First-principles data

crystal; symmetry; system; experiment; method; result
AuCu3; Pmmm; -; -; r2SCAN meta-GGA; "unit-cell parameter a 2.733 Å; unit cell dimension b 3.502 Å; lattice constant c 5.459 Å"
NbPt9Zn2; P4/mmm; -; -; r2SCAN meta-GGA; "unit-cell parameter a 3.930 Å; lattice constant c 11.69 Å"
NaH3PNO3; P63; -; -; r2SCAN meta-GGA; unit-cell parameter a 5.743 Å
TaNbMoP3; Cm; -; -; r2SCAN meta-GGA; "unit-cell parameter a 8.685 Å; unit cell dimension b 3.296 Å; lattice constant c 6.588 Å; volumetric mass density 8.318 g cm⁻³; nearest-neighbor distance averaged over all atoms 2.492 Å; conventional-cell β 101.5 °"
ordered PtS1.25Te0.75; Pm; -; -; r2SCAN+D3(BJ); "unit-cell parameter a 6.448 Å; unit cell dimension b 3.739 Å; lattice constant c 10.40 Å; volumetric mass density 8.770 g cm⁻³; nearest-neighbor distance averaged over all atoms 2.466 Å; conventional-cell β 91.50 °"
TiCo; Pm-3m; Ga_Co center, substituted fraction x = 1/16; -; DFT (PBEsol); "unit-cell parameter a 2.953 Å; mean distance between the dopant and its 8 nearest neighbours 2.624 Å; change in average atomic volume 1.310 %"
stannite-type Cu2CdGeTe4; -; Rh_Cd center, substituted fraction x = 1/4; -; r2SCAN meta-GGA; "unit-cell parameter a 6.161 Å; lattice constant c 11.84 Å; mean distance between the dopant and its 4 nearest neighbours 2.562 Å; change in average atomic volume -2.002 %"
Ca2Pt3PdGe4; P-4m2; -; -; r2SCAN meta-GGA; "unit-cell parameter a 4.349 Å; lattice constant c 9.946 Å"
PtPd3P; C2/m; Zn_Pt center, substituted fraction x = 1/6; -; r2SCAN meta-GGA; "unit-cell parameter a 7.865 Å; unit cell dimension b 7.797 Å; lattice constant c 5.304 Å; mean distance between the dopant and its 2 nearest neighbours 2.639 Å; change in average atomic volume -0.015 %"
Pd2BiO4; P-1; Sn substituting for Bi, 1 in 4; -; r2SCAN meta-GGA; "unit-cell parameter a 5.644 Å; unit cell dimension b 6.061 Å; lattice constant c 6.442 Å; mean distance between the dopant and its 7 nearest neighbours 2.449 Å; change in average atomic volume -1.355 %"
Ba5Al5P; P-6m2; Y_Ba center (9-fold site), substituted fraction x = 1/15; -; r2SCAN meta-GGA; "unit-cell parameter a 5.899 Å; lattice constant c 11.07 Å; mean distance between the dopant and its 9 nearest neighbours 3.259 Å; change in average atomic volume -1.021 %"
Sc6Si2C; Fm-3m; Hf substituting for Sc, 1 in 24; -; r2SCAN meta-GGA; "unit-cell parameter a 8.754 Å; mean nearest-neighbor distance d_NN of the dopant site 2.220 Å; change in average atomic volume -0.239 %"
ordered CuS0.5Te0.5; I-42d; -; -; r2SCAN meta-GGA; "unit-cell parameter a 5.500 Å; lattice constant c 10.97 Å"
MgZnSiO4; Pmc21; -; -; r2SCAN meta-GGA; "unit-cell parameter a 2.794 Å; unit cell dimension b 4.964 Å; lattice constant c 9.095 Å"
ordered Ga0.125Al0.875As; Amm2; -; -; r2SCAN meta-GGA; "unit-cell parameter a 4.017 Å; unit cell dimension b 16.05 Å; lattice constant c 11.35 Å"
Mg3SiO; Imma; -; -; r2SCAN meta-GGA; "unit-cell parameter a 5.900 Å; unit cell dimension b 8.345 Å; lattice constant c 5.915 Å; volumetric mass density 2.668 g cm⁻³; nearest-neighbor distance averaged over all atoms 2.239 Å; average nearest-neighbor distance around O (CN = 6) 2.090 Å"
Zn3Ta2O8; C2/c; -; a = 9.499, b = 8.411, c = 8.881 Å (single crystal, single-crystal X-ray diffraction, on the paper's own axes); DFT (PBEsol); "unit-cell parameter a 8.848 Å; unit cell dimension b 8.409 Å; lattice constant c 9.498 Å; conventional-cell β 116.0 °"
ordered In0.25Ga0.5Al0.25Sb; P-4m2; -; -; r2SCAN meta-GGA; "unit-cell parameter a 4.419 Å; lattice constant c 12.51 Å"
Ti2FeIr2CuAl2; P-4m2; -; -; r2SCAN meta-GGA; "unit-cell parameter a 4.239 Å; lattice constant c 6.020 Å"
beta-TeO3; -; Ge_O center, substituted fraction x = 1/24; -; r2SCAN meta-GGA; "unit-cell parameter a 5.133 Å; lattice constant c 13.37 Å; mean distance between the dopant and its 2 nearest neighbours 2.026 Å; change in average atomic volume 9.475 %"
ordered Cd0.75Hg0.25Te; I-42m; Sb_Te center, substituted fraction x = 1/16; -; r2SCAN meta-GGA; "unit-cell parameter a 6.519 Å; lattice constant c 13.26 Å; mean distance between the dopant and its 4 nearest neighbours 2.767 Å; change in average atomic volume -0.286 %"
MgO; -; Au_Mg center, substituted fraction x = 1/16; -; r2SCAN meta-GGA; "unit-cell parameter a 4.248 Å; mean distance between the dopant and its 6 nearest neighbours 2.264 Å; change in average atomic volume 3.827 %"
ordered TiTa0.75Nb0.25C2; P-1; Si_C center (site 4 of 4), substituted fraction x = 1/16; -; r2SCAN meta-GGA; "unit-cell parameter a 3.147 Å; unit cell dimension b 5.453 Å; lattice constant c 10.41 Å; mean distance between the dopant and its 6 nearest neighbours 2.367 Å; change in average atomic volume 3.142 %"
Ga6Al2N5P3; Cm; As_P center (site 3 of 3), substituted fraction x = 1/6; -; r2SCAN meta-GGA; "unit-cell parameter a 12.81 Å; unit cell dimension b 3.418 Å; lattice constant c 11.82 Å; mean distance between the dopant and its 4 nearest neighbours 2.296 Å; change in average atomic volume 0.868 %"
Ti3S5Te; P3m1; -; -; r2SCAN+D3(BJ); "unit-cell parameter a 3.453 Å; lattice constant c 17.70 Å"
hexagonal BaTiO3; P63/mmc; -; a = 5.735, c = 14.05 Å (hexagonal); r2SCAN meta-GGA; "unit-cell parameter a 5.727 Å; lattice constant c 13.95 Å"
ferroelectric LiNbO3; -; Al_Li center, substituted fraction x = 1/8; -; r2SCAN meta-GGA; "unit-cell parameter a 5.117 Å; lattice constant c 13.94 Å; mean distance between the dopant and its 6 nearest neighbours 1.926 Å; change in average atomic volume -0.393 %"
ScNbSi; P4/nmm; -; -; r2SCAN meta-GGA; "unit-cell parameter a 3.895 Å; lattice constant c 7.349 Å; volumetric mass density 4.942 g cm⁻³; nearest-neighbor distance averaged over all atoms 2.763 Å; shortest interatomic distance 2.725 Å"
Bi2OS2; P4/nmm; P substituting for S (1-fold site), 5% P; -; rVV10; "unit-cell parameter a 4.008 Å; lattice constant c 14.21 Å; mean nearest-neighbor distance d_NN of the dopant site 2.601 Å; change in average atomic volume 0.340 %"
Ru2Al3; I4/mmm; As_Ru center, 25% As substitution; -; r2SCAN meta-GGA; "unit-cell parameter a 3.151 Å; lattice constant c 14.50 Å; mean distance between the dopant and its 14 nearest neighbours 2.900 Å; change in average atomic volume 6.288 %"
2H-NbSe2; -; Ru_Nb center, substituted fraction x = 1/8; -; rVV10; "unit-cell parameter a 3.481 Å; lattice constant c 12.99 Å; mean distance between the dopant and its 6 nearest neighbours 2.578 Å; change in average atomic volume -1.359 %"
Hf5TaC6; -; (010)-oriented slab, around 15 Å thick, {110} surface in the parent cubic setting; -; DFT (PBEsol); "unit-cell parameter a 5.601 Å; unit cell dimension b 5.604 Å; nearest-neighbor distance averaged over all atoms 2.222 Å; height difference Δz between the highest and lowest atoms 12.75 Å"